Formula; System; Functional; Theoretical smallest direct gap [eV]; experiment
rhombohedral bismuth selenide; +0.5% uniaxial deformation along [11-20]; rev-vdW-DF2; 0.157; unstrained Bi2Se3 (rhombohedral alpha, R-3m): band gap = 0.35 eV